DFT results

crystal & space group & functional & average volume per atom [Å3/atom] & measured \\
\hline
Ba2ZnTeO6 & Fm-3m & PBEsol & 13.5 & - \\
karelianite (vanadium trioxide) & - & MACE-MPA-0 (machine-learned potential) & 10.7 & volume 9.86 Å³/atom (diffraction) \\